Calculated properties

PBEsol run on Mn3PtNi2Sb3 (P3m1), neutral O in an interstitial position (O_i), 36-atom simulation cell finished: largest shift of a host atom = 0.402 Å
PBE run on AlIn5P3As3 (Cm) finished: formation energy = -0.30 eV per atom
PBE0@PBE run on ordered In0.25Ga0.25Al0.5N(010) surface (Cm), thickness t = 4.9 Å finished: theoretical band gap = 2.83 eV
PBE run on AgO4I(110) surface (I-42m), thickness t = 14.7 Å finished: electron affinity = 6.53 eV
PBE run on InSe (Pnnm), (010) surface, 11.1 Å film finished: work function = 4.13 eV; vs experimental value: InSe (R3m): work function = 4.5 eV ((001) face, XPS secondary-electron cutoff)
RPBE run on HfGeO4 (Cmmm) finished: hole mass (harmonic mean over directions) = 1.761 m_e
PBEsol run on ordered Hf0.5ZrTi0.5N(010) surface (Amm2), thickness t = 7.6 Å finished: surface energy = 2.44 J/m²
PET-OMat-S (machine-learned potential) run on ordered Ta0.5Nb0.5Al3 (C2/m), neutral Al monovacancy (VAl) (next to 8 Al, 3 Nb and 1 Ta), 24-atom supercell, elemental reference states finished: formation energy = 2.20 eV
PBE run on cadmium orthosilicate (Cd2SiO4) (Pbam), (010) face, thickness t = 4.9 Å finished: electron affinity = 4.35 eV
PBE run on ordered In0.4Ga0.2Al0.4P(010) surface (Cm), thickness t = 8.0 Å finished: electron affinity = 4.06 eV
SevenNet-0+D3(BJ) (machine-learned potential) run on ordered Ge0.5Sn0.5O2(001) surface (P21/c), thickness t = 7.7 Å finished: surface energy = 1.55 J/m²
PBEsol run on ordered Zr0.25Ti0.75N (Pm-3m), neutral antisite Zr on the Ti sublattice (ZrTi), 32-atom supercell, elemental reference states finished: formation energy = 0.06 eV
LDA run on ordered Sn0.25Si0.75 (C2/m) finished: volume = 22.4 Å³ per atom
PBE run on ordered In0.5Al0.5P (I-4m2), Fe on the Al site (FeAl), 1/8 substitution (remark: doubtful: the moment doesn't fit the electron count, so bands are partly filled on this k-mesh) finished: net spin moment of the cell = 4.539 μB, largest spin moment on one atom = 3.175 μB
PBEsol run on ordered In1.5Al0.5O3 (R3) finished: lattice constant a = 5.337 Å, lattice constant c = 14.07 Å
MACE-MPA-0 (machine-learned potential) run on RhCo (P63/mmc) finished: formation energy = 0.06 eV per atom
PBEsol run on face-centered cubic palladium(111) surface, thickness t = 13.4 Å finished: surface energy = 1.76 J/m²; vs experimental value: Pd (fcc, Fm-3m): mean surface energy = 2.1 J/m²
PBE run on ordered Mg0.6Zn0.4O(100) surface (C2/m), thickness t = 17.5 Å finished: theoretical smallest direct gap = 0.382 eV
LDA run on antifluorite diiridium phosphide(111) surface, thickness t = 16.1 Å finished: work function = 5.35 eV
PBE+D3(BJ) run on In3P2As (C2221) finished: theoretical band gap = 0.21 eV
HSE06 run on InI, sheet finished: electron affinity = 2.49 eV
PBE run on YV6Sn6 (P6/mmm) finished: formation energy = -0.23 eV per atom
PBE+D3(BJ) run on PdS2 (Pbca), Au substituting for Pd, 12.5% Au (remark: doubtful) finished: density of states within about 0.4 eV of the Fermi level = 0.316 states/eV per atom
PBEsol run on ordered Ge0.5Si0.5O2 (Cmmm), F on the O site (FO) (next to 2 Ge and 1 Si), 1/16 substitution finished: substitution energy = 2.27 eV
PBEsol run on WMoN2 (P3m1), (11-20) surface, 7.3 Å film finished: work function = 4.38 eV
r2SCAN+D3(BJ) run on In5NP3As(010) surface (Imm2), thickness t = 8.2 Å finished: ionization energy = 5.08 eV
LDA run on Co2Al5 (P63/mmc), neutral antisite Al on the Co sublattice (AlCo) (6-fold site), 28-atom cell, Co-rich growth conditions (remark: doubtful: it includes the strain energy of another functional's geometry) finished: formation energy = 4.19 eV
PET-OMat-S+D3(BJ) (machine-learned potential) run on InSbSTe2 (R3m), sheet, 1 layer finished: cleavage energy = 0.40 J/m²
PBEsol run on In3PAsSb (P3m1), (11-20) surface, 4.4 Å film finished: electron affinity = 3.64 eV
PBEsol run on ordered Sn0.5Ge0.25Si0.25O2 (C2) finished: electron effective mass = 0.47 electron masses
PBEsol run on SnPtSe4, neutral Sn vacancy in a sheet, under -2% of biaxial strain in its plane, 36-atom cell, from the pure elements finished: formation energy = 4.13 eV
LDA run on Al7P6As (Cm) finished: theoretical widest gap near the Fermi level = 1.353 eV, theoretical gap between filled and empty levels = 1.353 eV